Simulation summary

Calculations on antifluorite lithium sulphide with PET-OMAD-S (machine-learned potential) yield an arithmetic mean of the Voigt and Reuss shear moduli of 31.25 GPa, an aggregate Young's modulus Y (VRH) of 73.42 GPa, a c11 of 78.80 GPa, a c12 of 17.05 GPa, a c44 of 31.50 GPa and a ν_VRH of 0.175.
Calculations on HgBeS₂ (P4̄m2, no. 115) with GGA-PBEsol yield an arithmetic mean of the Voigt and Reuss shear moduli of 31.33 GPa, an aggregate Young's modulus Y (VRH) of 82.66 GPa, a frequency of the highest optical mode at Γ in the computed cell of 530.6 cm^-1, a ν_VRH of 0.319, a longitudinal sound velocity v_l (polycrystalline) of 4.454 km/s and a v_t (polycrystal) of 2.296 km/s.
With GGA-PBEsol, we obtain for alpha-MgH2 (P42/mnm) an arithmetic mean of the Voigt and Reuss shear moduli of 32.95 GPa, an aggregate Young's modulus Y (VRH) of 81.66 GPa, a c11 of 69.34 GPa, a c12 of 41.43 GPa and a c13 of 31.60 GPa.
Calculations on BN (F-43m) (-3% uniaxial strain along [110]) with GGA-PBEsol yield an arithmetic mean of the Voigt and Reuss shear moduli of 403.5 GPa, an aggregate Young's modulus Y (VRH) of 916.4 GPa, a ΔE vs. the undeformed cell of 15.99 meV atom⁻¹, a tension-positive uniaxial stress of -29.68 GPa and a ν_VRH of 0.136. Experimentally, unstrained BN (cubic, F-43m) has a shear modulus of 409 GPa (isotropic average), a Young's modulus of 909 GPa (polycrystal, 298 K) and a Poisson's ratio of 0.12 (polycrystal, 298 K).
With SevenNet-0 (machine-learned potential), we obtain for kotulskite (palladium monotelluride) (P6₃/mmc, no. 194) an arithmetic mean of the Voigt and Reuss shear moduli of 6.53 GPa, an aggregate Young's modulus Y (VRH) of 19.17 GPa, a c11 of 100.4 GPa, a c12 of 93.72 GPa, a c13 of 92.50 GPa and a c33 of 116.4 GPa.
Calculations on PtCs₂C₂ (P3̄m1, no. 164) with PET-OMAD-S (machine-learned potential) yield an arithmetic mean of the Voigt and Reuss shear moduli of 14.58 GPa, an aggregate Young's modulus Y (VRH) of 38.77 GPa, a c11 of 35.76 GPa, a c12 of 20.38 GPa, a c13 of 10.35 GPa and a c33 of 287.0 GPa.
Calculations on B₃As₂Sb (I4̄m2, no. 119) with PET-OMAD-S (machine-learned potential) yield an arithmetic mean of the Voigt and Reuss shear moduli of 88.61 GPa, an aggregate Young's modulus Y (VRH) of 213.4 GPa, a c11 of 250.5 GPa, a c12 of 33.06 GPa, a c13 of 73.75 GPa and a c33 of 220.7 GPa.
With GGA-PBEsol, we obtain for ordered In₀.₅Al₀.₅P (P3m1, no. 156) an arithmetic mean of the Voigt and Reuss shear moduli of 36.96 GPa, an aggregate Young's modulus Y (VRH) of 95.35 GPa, a c11 of 128.4 GPa, a c12 of 54.01 GPa and a c13 of 40.72 GPa.
With PET-OMAD-S (machine-learned potential), we obtain for Tl₂CdTe₄ (I4̄, no. 82) an arithmetic mean of the Voigt and Reuss shear moduli of 13.64 GPa, an aggregate Young's modulus Y (VRH) of 34.59 GPa, a c11 of 35.59 GPa, a c12 of 18.79 GPa, a c13 of 19.57 GPa and a c33 of 36.07 GPa.
With GGA-PBEsol, we obtain for Sr₂SO (P4/mmm, no. 123) an arithmetic mean of the Voigt and Reuss shear moduli of 42.53 GPa, an aggregate Young's modulus Y (VRH) of 104.5 GPa, a frequency of the highest optical mode at Γ in the computed cell of 287.2 cm^-1, a ν_VRH of 0.228, a longitudinal sound velocity v_l (polycrystalline) of 5.388 km/s and a v_t (polycrystal) of 3.199 km/s.
With PET-OMAD-S (machine-learned potential), we obtain for ZnBa (Pm3̄m, no. 221) an arithmetic mean of the Voigt and Reuss shear moduli of 15.45 GPa, an aggregate Young's modulus Y (VRH) of 37.94 GPa, a c11 of 39.66 GPa, a c12 of 15.00 GPa, a c44 of 17.97 GPa and a ν_VRH of 0.228.
Calculations on WTaTi₂N₂ (P4mm, no. 99) with PET-OMat-S (machine-learned potential) yield an arithmetic mean of the Voigt and Reuss shear moduli of 91.45 GPa, an aggregate Young's modulus Y (VRH) of 239.7 GPa, a c11 of 371.7 GPa, a c12 of 217.9 GPa, a c13 of 147.6 GPa and a c33 of 228.7 GPa.
With PET-OMAD-S (machine-learned potential), we obtain for tantalum phosphide (P6̄m2, no. 187) an arithmetic mean of the Voigt and Reuss shear moduli of 112.7 GPa, an aggregate Young's modulus Y (VRH) of 284.2 GPa, a c11 of 268.7 GPa, a c12 of 118.5 GPa, a c13 of 167.5 GPa and a c33 of 405.1 GPa.
Calculations on half-Heusler yttrium platinum antimonide with PET-OMAD-S (machine-learned potential) yield an arithmetic mean of the Voigt and Reuss shear moduli of 52.45 GPa, an aggregate Young's modulus Y (VRH) of 134.8 GPa, a c11 of 169.9 GPa, a c12 of 71.99 GPa, a c44 of 54.91 GPa and a ν_VRH of 0.285.
Calculations on AlBaGeH (P3m1, no. 156) with GGA-PBEsol yield an arithmetic mean of the Voigt and Reuss shear moduli of 39.95 GPa, an aggregate Young's modulus Y (VRH) of 95.04 GPa, a c11 of 129.5 GPa, a c12 of 30.02 GPa and a c13 of 26.03 GPa.
With GGA-PBEsol, we obtain for rocksalt calcium selenide (Fm3̄m, no. 225) an arithmetic mean of the Voigt and Reuss shear moduli of 34.61 GPa, an aggregate Young's modulus Y (VRH) of 84.99 GPa, a c11 of 118.3 GPa, a c12 of 18.86 GPa and a c44 of 27.07 GPa.
With GGA-PBEsol, we obtain for antifluorite disodium sulfide (Fm3̄m, no. 225) (-1.5% (110) biaxial strain) an arithmetic mean of the Voigt and Reuss shear moduli of 18.73 GPa, an aggregate Young's modulus Y (VRH) of 47.11 GPa, a ΔE vs. the undeformed cell of 2.261 meV atom⁻¹, a half-trace of the in-plane stress tensor (compression negative) of -0.946 GPa and a ν_VRH of 0.258.
Calculations on HfRh3 (Pm-3m) with PET-OMAD-S (machine-learned potential) yield an arithmetic mean of the Voigt and Reuss shear moduli of 108.7 GPa, an aggregate Young's modulus Y (VRH) of 280.5 GPa, a c11 of 315.9 GPa, a c12 of 175.6 GPa, a c44 of 145.8 GPa and a ν_VRH of 0.290.
Calculations on CdAg₂Zr (Fm3̄m, no. 225) with PET-OMAD-S (machine-learned potential) yield an arithmetic mean of the Voigt and Reuss shear moduli of 34.77 GPa, an aggregate Young's modulus Y (VRH) of 94.30 GPa, a c11 of 126.7 GPa, a c12 of 100.4 GPa, a c44 of 65.05 GPa and a ν_VRH of 0.356.
Calculations on InAl2N3 (P3m1) (+3% biaxial strain in the (0001) plane) with GGA-PBEsol yield an arithmetic mean of the Voigt and Reuss shear moduli of 82.63 GPa, an aggregate Young's modulus Y (VRH) of 208.0 GPa, a c11 of 263.9 GPa, a c12 of 76.22 GPa and a c13 of 72.47 GPa.
Calculations on IrRu (P6̄m2, no. 187) with PET-OMAD-S (machine-learned potential) yield an arithmetic mean of the Voigt and Reuss shear moduli of 195.7 GPa, an aggregate Young's modulus Y (VRH) of 495.4 GPa, a c11 of 639.0 GPa, a c12 of 188.6 GPa, a c13 of 216.9 GPa and a c33 of 651.9 GPa.
Calculations on IrPt (P4/mmm) with PET-OMAD-S (machine-learned potential) yield an arithmetic mean of the Voigt and Reuss shear moduli of 143.4 GPa, an aggregate Young's modulus Y (VRH) of 370.8 GPa, a frequency of the highest optical mode at Γ in the computed cell of 196.2 cm^-1, a mixing energy relative to Pt and Ir in the Fm3̄m structure of 89.18 meV atom⁻¹, a ν_VRH of 0.292 and a longitudinal sound velocity v_l (polycrystalline) of 4.701 km/s.
With PET-OMAD-S (machine-learned potential), we obtain for CdAg (Pm-3m) an arithmetic mean of the Voigt and Reuss shear moduli of 16.27 GPa, an aggregate Young's modulus Y (VRH) of 46.03 GPa, a c11 of 90.26 GPa, a c12 of 89.83 GPa, a c44 of 53.21 GPa and a ν_VRH of 0.415.
Calculations on hexagonal close-packed metallic lithium with MEAM (force field) yield an arithmetic mean of the Voigt and Reuss shear moduli of 5.31 GPa, an aggregate Young's modulus Y (VRH) of 14.12 GPa, a c11 of 20.75 GPa, a c12 of 11.94 GPa, a c13 of 6.34 GPa and a c33 of 33.61 GPa. As measured, Li (Im-3m) has a shear modulus of 4 GPa (298 K, Hill average of elastic constants measured by nanoindentation) and a Young's modulus of 10.7 GPa (298 K, Hill average of elastic constants measured by nanoindentation).
Calculations on hexagonal gallium(III) phosphide with GGA-PBEsol yield an arithmetic mean of the Voigt and Reuss shear moduli of 52.56 GPa, an aggregate Young's modulus Y (VRH) of 130.6 GPa, a c11 of 161.2 GPa, a c12 of 53.24 GPa and a c13 of 35.47 GPa. In the lab, GaP (F-43m) shows a shear modulus of 56.5 GPa and a Young's modulus of 140 GPa.
Calculations on ScInGaN3 (P3m1) (+1.5% biaxial strain in the (0001) plane) with GGA-PBEsol yield an arithmetic mean of the Voigt and Reuss shear moduli of 92.03 GPa, an aggregate Young's modulus Y (VRH) of 236.6 GPa, a c11 of 336.8 GPa, a c12 of 124.6 GPa and a c13 of 90.99 GPa.
With GGA-PBEsol, we obtain for Rb₂CsCl₃ (P3̄m1, no. 164) an arithmetic mean of the Voigt and Reuss shear moduli of 10.67 GPa, an aggregate Young's modulus Y (VRH) of 27.07 GPa, a frequency of the highest optical mode at Γ in the computed cell of 129.6 cm^-1, an energy relative to the composition-weighted average of CsCl and RbCl in their Pm3̄m forms of 7.195 meV atom⁻¹, a ν_VRH of 0.268 and a longitudinal sound velocity v_l (polycrystalline) of 3.034 km/s.
With PET-OMAD-S (machine-learned potential), we obtain for HfWNbC3 (P3m1) an arithmetic mean of the Voigt and Reuss shear moduli of 159.6 GPa, an aggregate Young's modulus Y (VRH) of 403.8 GPa, a c11 of 485.9 GPa, a c12 of 168.1 GPa, a c13 of 205.7 GPa and a c33 of 447.9 GPa.
With GGA-PBEsol, we obtain for B₂NP (P3m1, no. 156) (applied [112̄0]–[11̄00] shear of +1.8%) an arithmetic mean of the Voigt and Reuss shear moduli of 190.7 GPa, an aggregate Young's modulus Y (VRH) of 444.3 GPa, a ΔE vs. the undeformed cell of 1.660 meV atom⁻¹, a shear stress of 3.355 GPa, a ν_VRH of 0.165 and a longitudinal sound velocity v_l (polycrystalline) of 12.22 km/s.
With GGA-PBE, we obtain for PbSnTe₂ (P4/mmm, no. 123) an arithmetic mean of the Voigt and Reuss shear moduli of 25.72 GPa, an aggregate Young's modulus Y (VRH) of 63.74 GPa, a frequency of the highest optical mode at Γ in the computed cell of 81.31 cm^-1, an energy relative to the composition-weighted average of PbTe and SnTe in their Fm3̄m forms of 5.973 meV atom⁻¹, a ν_VRH of 0.239 and a longitudinal sound velocity v_l (polycrystalline) of 3.256 km/s.
Calculations on defect chalcopyrite CdGa2Te4 (I-4) with GGA-PBEsol yield an arithmetic mean of the Voigt and Reuss shear moduli of 17.48 GPa, an aggregate Young's modulus Y (VRH) of 44.05 GPa, a c11 of 44.71 GPa, a c12 of 19.04 GPa and a c13 of 25.56 GPa.
With GGA-PBEsol, we obtain for ordered Si₀.₅Ge₀.₅ (P3̄m1, no. 164) an arithmetic mean of the Voigt and Reuss shear moduli of 53.03 GPa, an aggregate Young's modulus Y (VRH) of 130.6 GPa, a c11 of 159.3 GPa, a c12 of 49.93 GPa, a c13 of 31.53 GPa and a c33 of 185.4 GPa.